ErPt3 (Pm-3m); PBE+D3; lattice constant a 4.051 Å [lab value: a = 4.05 Å (ordered Cu3Au type)]
Cd12Ge17B8O58 (P-4); SCAN; lattice constant a 14.959 Å; lattice constant c 4.708 Å [lab value: a = 14.928, c = 4.697 Å (293 K, diffraction)]